Calculated properties

## orthorhombic gadolinium orthoferrite
r2SCAN+D3 results
remark: the highest polar mode's
νTO(Γ): 542 1/cm

## niobium triselenide (#11)
PBE results
ΔHf: -0.68 eV per atom

## NaB3O5 (P21/c)
vdW-DF3-opt2 results
computed Eg^dir: 5.12 eV

## pyrite FeS2 (Pa-3)
PBE0 results
ε∞: 9.38
observed: electronic permittivity = 21.32 (infrared reflectivity oscillator fit)

## Pd2Ga (Pnma)
vdW-DF3-opt2 results
cell volume per atom: 14.7 Å³ per atom
observed: volume = 14.43 Å³/atom (295 K, diffraction)

## rock-salt SrSe (Fm-3m)
BLYP results
C33: 81.9 GPa
C44: 21.9 GPa
C66: 21.9 GPa

## zinc-blende copper(I) chloride (#216)
rev-vdW-DF2 results
computed energy gap: 0.54 eV
observed: band gap = 3.4 eV (0 K)

## Sr2CdGe2OS6 (#113)
LDA results
ΔHf: -1.30 eV per atom